{"compound": "In₆GaP₄As₃", "space_group": "Cm", "method": "r2SCAN", "cell length a [Å]": 7.263, "b-axis length [Å]": 4.194, "unit-cell edge length c [Å]": 24.12}
{"compound": "Ga₆P₃As₂Sb", "space_group": "Pmm2", "system": "neutral P-site vacancy (V_P) (site 3 of 3), 24-atom cell", "method": "r2SCAN", "average outward relaxation of the first-neighbor shell around the defect [Å]": -0.093, "maximum change in position of a host atom [Å]": 1.102}
{"compound": "GaAlPSb", "space_group": "P2/m", "system": "neutral P-on-Sb antisite, 32-atom cell", "method": "r2SCAN", "average outward relaxation of the first-neighbor shell around the defect [Å]": -0.215, "maximum change in position of a host atom [Å]": 0.261}
{"compound": "RbLuO₂", "space_group": "P6₃/mmc", "method": "PBEsol", "remark": "doubtful: two programs disagree under PBEsol", "average electron effective mass [m_e]": 0.37}
{"compound": "CaMgYZn", "space_group": "P4mm", "method": "SCAN+rVV10", "remark": "doubtful: it includes the strain energy of another functional's geometry", "ΔEf [eV atom⁻¹]": -0.22}
{"compound": "RuB₂", "system": "(100) film, about 10 Å thick", "method": "PBEsol", "work function φ [eV]": 5.08}
{"compound": "BaAuNiSn₂", "system": "(100) film, about 9 Å thick (on the ordered crystal's own axes), with Si for the outermost Sn", "method": "r2SCAN", "mean density of states in a window of roughly ±0.2 eV centred on EF [states/eV per atom]": 0.671}
{"compound": "SrCa2Au", "space_group": "Pnma", "system": "(010) surface, 9.9 Å film", "method": "r2SCAN", "mean density of states in a window of roughly ±0.2 eV centred on EF [states/eV per atom]": 0.903}
{"compound": "BaNiSiGe", "space_group": "Pm", "method": "r2SCAN", "mean density of states in a window of roughly ±0.4 eV centred on EF [states/eV per atom]": 0.561}
{"compound": "Li₂CuAs", "space_group": "P3̄m1", "system": "Cd-for-Li substitution (Cd_Li), 1 in 36", "method": "GAM", "mean density of states in a window of roughly ±0.4 eV centred on EF [states/eV per atom]": 0.083}
{"compound": "Hf₅Ge₃", "space_group": "P6₃/mcm", "system": "Sc-for-Hf substitution (Sc_Hf) (8-fold site), 1 in 20", "method": "SG4", "remark": "doubtful: it includes the strain energy of another functional's geometry", "substitutional energy [eV]": -0.08}
{"compound": "Pb₃Sn₂Se₂Te₃", "space_group": "R3m", "system": "(112̄0) face, 8.8 Å film", "method": "HSE06", "mean NN distance [Å]": 2.896, "slab thickness d between the centres of the outermost atoms [Å]": 6.950, "shortest interatomic distance [Å]": 2.762}
{"compound": "Mg2Y3Sc", "space_group": "P4/mmm", "method": "HSE06", "remark": "doubtful: it includes the strain energy of another functional's geometry", "ΔEf [eV atom⁻¹]": -0.08}
{"compound": "Y₃Ge₂Si₂", "space_group": "C2/m", "system": "(001) face, 20.0 Å film", "method": "r²SCAN+SOC", "mean density of states in a window of roughly ±0.2 eV centred on EF [states/eV per atom]": 0.418}
{"compound": "HfZr₂Rh₃", "space_group": "Immm", "system": "(001) face, 14.9 Å film", "method": "HSE06", "calculated bandgap energy [eV]": 0.00}
{"compound": "WSnS₂Se₂", "space_group": "P6̄m2", "system": "Pb-for-Sn substitution (Pb_Sn), 1 in 4", "method": "optB88-vdW", "mean density of states in a window of roughly ±0.4 eV centred on EF [states/eV per atom]": 0.406}
{"compound": "Zr₂TiSe₆", "space_group": "P3̄1m", "method": "r2SCAN", "remark": "doubtful: it includes the strain energy of another functional's geometry", "ΔEf [eV atom⁻¹]": -1.47}
{"compound": "CeNi₂Si₂", "space_group": "I4/mmm", "system": "neutral Ce-site vacancy (V_Ce), 25-atom cell", "method": "r2SCAN", "average outward relaxation of the first-neighbor shell around the defect [Å]": -0.001, "maximum change in position of a host atom [Å]": 0.043}
{"compound": "Mg₄ScSe₅", "space_group": "I4/mmm", "system": "Cd-for-Mg substitution (Cd_Mg) (site 2 of 2), 1 in 20", "method": "HSE06", "mean density of states in a window of roughly ±0.4 eV centred on EF [states/eV per atom]": 0.184}
{"compound": "TiMo₃", "space_group": "Cmmm", "system": "(010) face, 4.5 Å film", "method": "HSEsol", "remark": "doubtful: it includes the strain energy of another functional's geometry", "surface energy per unit area [J/m²]": 3.03}
{"compound": "Pd₂AuSn₄", "space_group": "C2/m", "method": "PET-MAD-S 1.6 (machine-learned potential)", "volume [Å3/atom]": 22.1}
{"compound": "MgZr₃Ir₂NiAl₂", "space_group": "Amm2", "method": "SevenNet-0 (machine-learned potential)", "G_VRH [GPa]": 18.68, "modulus of elasticity (Hill average) [GPa]": 53.34, "isotropic Poisson ratio (VRH)": 0.427, "polycrystalline P-wave velocity [km/s]": 4.201, "transverse elastic wave velocity in the polycrystal [km/s]": 1.495, "Debye temperature (elastic) [K]": 194.6}
{"compound": "Ga₂SSe₂", "space_group": "Cc", "system": "neutral S-site vacancy (V_S), 30-atom cell, from the pure elements", "method": "optB88-vdW", "remark": "doubtful: it includes the strain energy of another functional's geometry", "formation energy [eV]": 1.66}
{"compound": "ordered Hf₀.₇₅Ti₀.₂₅Se₂", "system": "neutral Hf-site vacancy (V_Hf) (site 2 of 2) in a sheet, 36-atom cell", "method": "PBEsol", "work function φ [eV]": 5.95}
{"compound": "SrAgBi", "space_group": "F4̄3m", "method": "TM", "volume [Å3/atom]": 29.7, "measured": "SrAgBi (P63/mmc): volume 29.10 Å³/atom (diffraction)"}
{"compound": "ferrous pseudobrookite (FeTi₂O₅)", "system": "(001) face, 20.0 Å film", "method": "r²SCAN+rVV10", "ionization potential (IP) [eV]": 4.01}
{"compound": "RbGaBiH", "space_group": "P3m1", "system": "neutral Ga vacancy, 36-atom cell", "method": "r2SCAN", "average outward relaxation of the first-neighbor shell around the defect [Å]": -1.266, "maximum change in position of a host atom [Å]": 1.819}
{"compound": "Zn2SnGeAs4", "space_group": "I-4", "system": "(100) surface, 14.4 Å film", "method": "HSE06", "calculated bandgap energy [eV]": 0.87}
{"compound": "ZrNb₃N₄", "space_group": "P6̄m2", "system": "(112̄0) face, 4.5 Å film", "method": "r²SCAN+D3(BJ)-ATM+SOC", "remark": "doubtful: it includes the strain energy of another functional's geometry", "surface energy per unit area [J/m²]": 2.87}
{"compound": "SrPdP", "space_group": "P6̄m2", "system": "(112̄0) face, 10.2 Å film", "method": "MS-PBEl", "mean density of states in a window of roughly ±0.2 eV centred on EF [states/eV per atom]": 0.543}
{"compound": "Nb₂MoCu", "space_group": "P4/mmm", "system": "neutral Nb-on-Cu antisite (Nb_Cu), 32-atom cell, from the pure elements", "method": "r²SCAN+D3(BJ)-ATM", "formation energy [eV]": 0.26}
{"compound": "Ir₃Rh₅Co₈", "space_group": "P3m1", "method": "PET-OMat-S (machine-learned potential)", "G_VRH [GPa]": 123.5, "modulus of elasticity (Hill average) [GPa]": 308.1, "C11 [GPa]": 399.9, "C12 [GPa]": 128.8, "C13 [GPa]": 98.25, "C33 [GPa]": 385.2}